Within DFT (PBE), GaB2P3 [I-4m2] is found to have a lattice constant a of 3.398 Å and a lattice constant c of 14.97 Å.

A substitutional phosphorus impurity at the selenium site (P_Se) in BiSbSeTe2 [P-1] (1 of 6 replaced) was studied in DFT (PBE), where its lattice constant a equals 4.288 Å, its lattice constant b equals 7.477 Å, its lattice constant c equals 10.67 Å, its mean distance from the doped site to its 3 nearest neighbours equals 2.698 Å and its change in volume per atom equals -3.546 %.

Experimentally, Sn (β (white), I41/amd) has a density of 7.31 g/cm³ (293 K). Within r2SCAN meta-GGA, Sn [Ia-3] is found to have a lattice constant a of 8.016 Å, a density of 6.124 g/cm³, a mean distance to the nearest neighbour of 2.840 Å and a mean distance from Sn to its 4 nearest neighbours of 2.870 Å.

Within DFT (PBEsol), a substitutional nitrogen impurity at the oxygen site (N_O) (next to 1 Ir) in KLaIrO4 [I4mm] (dopant: N, 12.5%) is found to have a lattice constant a of 3.912 Å, a lattice constant c of 12.54 Å, a mean distance from the doped site to its nearest neighbour of 1.942 Å and a change in volume per atom of 0.589 %.

In2Ga2AlAs5 [R3m] was studied in DFT (PBE), where its lattice constant a equals 4.184 Å and its lattice constant c equals 51.43 Å.

As measured, Pd (Fm-3m) has a = 3.89 Å (fcc, 298 K). Pd [Fm-3m] was studied in DFT (PBEsol), where its lattice constant a equals 3.874 Å.

When Li3Bi (cubic, Fm-3m) is measured, the density is 5.03 g/cm³ (X-ray). Within DFT (PBEsol), Li3Bi [Immm] is found to have a lattice constant a of 4.701 Å, a lattice constant b of 4.702 Å, a lattice constant c of 6.637 Å, a density of 5.201 g/cm³, a mean distance to the nearest neighbour of 2.877 Å and a mean distance from Bi to its 8 nearest neighbours of 2.877 Å.

In the lab, AuCu3 (Pm-3m) shows a = 3.75 Å (L1_2). L12 AuCu3 was studied in DFT (PBE), where its lattice constant a equals 3.784 Å.

Within DFT (PBEsol), MgCdZn2O4 [Pm] is found to have a lattice constant a of 5.349 Å, a lattice constant b of 3.316 Å and a lattice constant c of 5.805 Å.

A substitutional boron impurity at the silicon site (B_Si) (next to 4 Si) in SiGe [P-6m2] (1 of 16 replaced) was studied in DFT (PBE), where its lattice constant a equals 3.906 Å, its lattice constant c equals 12.98 Å, its mean distance from the doped site to its 4 nearest neighbours equals 2.131 Å and its change in volume per atom equals -2.917 %.

Y2CeH9 [P-3m1] was studied in DFT (PBEsol), where its lattice constant a equals 3.648 Å and its lattice constant c equals 9.055 Å.

Si substituting for Al (site 1 of 2) in Ga2AlAs3 [P1] (1 in 4) was studied in DFT (PBEsol), where its lattice constant a equals 4.043 Å, its lattice constant b equals 6.966 Å, its lattice constant c equals 10.64 Å, its mean distance from the doped site to its 4 nearest neighbours equals 2.418 Å and its change in volume per atom equals 0.366 %.

In the lab, ZrSe3 (P21/m) shows a = 5.411, b = 3.749, c = 9.44 Å (on the paper's own axes). ZrSe3 [P2_1/m] was studied in PBE+D3(BJ), where its lattice constant a equals 5.347 Å, its lattice constant b equals 3.719 Å and its lattice constant c equals 9.339 Å.

Within PBE+D3(BJ), a substitutional arsenic impurity at the sulfur site (As_S) (next to 3 W) in MoWS4 [P-6m2] (1 of 16 replaced) is found to have a lattice constant a of 3.168 Å, a lattice constant c of 11.95 Å, a mean distance from the doped site to its 3 nearest neighbours of 2.534 Å and a change in volume per atom of -0.221 %.

A substitutional germanium impurity at the phosphorus site (Ge_P) in In4AsP3 [P-43m] (1 of 12 replaced) was studied in DFT (PBE), where its lattice constant a equals 6.030 Å, its mean distance from the doped site to its 4 nearest neighbours equals 2.628 Å and its change in volume per atom equals 0.808 %.

Cu substituting for Mg (site 1 of 4) in Mg4GeSiO8 [Ima2] (1 in 8) was studied in DFT (PBE), where its lattice constant a equals 5.793 Å, its lattice constant b equals 8.559 Å, its lattice constant c equals 11.65 Å, its mean distance from the doped site to its 6 nearest neighbours equals 2.123 Å and its change in volume per atom equals 0.651 %.